Simulation summary

Cd3In2S6 in P3m1 by r²SCAN+rVV10 → volume per atom 24 Å³ per atom
trigonal UB12 (uranium dodecaboride) in P-3m1 by GGA-PBE → volume per atom 8 Å³ per atom [lab value: UB12 (Fm-3m): volume = 8.01 Å³/atom (diffraction)]